DFT results

As measured, ZrSi2 (Cmcm) has a = 3.697, b = 14.74, c = 3.666 Å (powder, Debye-Scherrer X-ray diffraction, on the paper's own axes). We ran r²SCAN on ZrSi2 in Cmcm, No. 63 and found that its lattice parameter b is 14.880 Å and its lattice constant c is 3.662 Å.

Experiment gives LiClO4 (Pnma) a = 8.657, b = 6.913, c = 4.832 Å (diffraction, on the paper's own axes). When LiClO4 in Pnma is calculated with r²SCAN, the lattice parameter b is 6.786 Å and the lattice constant c is 4.831 Å.

When OsAs2 (Pnnm) is measured, a = 5.412, b = 6.19, c = 3.013 Å (on the paper's own axes). We ran PBEsol on omeiite (OsAs2) in Pnnm, No. 58 and found that its lattice parameter b is 6.188 Å and its lattice constant c is 3.008 Å.

We ran PBE on KBaB5O9 in P21/c, No. 14 and found that its lattice parameter b is 14.710 Å, its lattice constant c is 8.661 Å and its angle between the a and c axes is 104.46 deg.

Measurements on Li2CdGeS4 (Pmn21) find a = 7.737, b = 6.85, c = 6.369 Å (296 K, diffraction, on the paper's own axes). We ran HSE06 on Li2CdGeS4 in Pmn21, No. 31 and found that its lattice parameter b is 6.888 Å and its lattice constant c is 6.396 Å.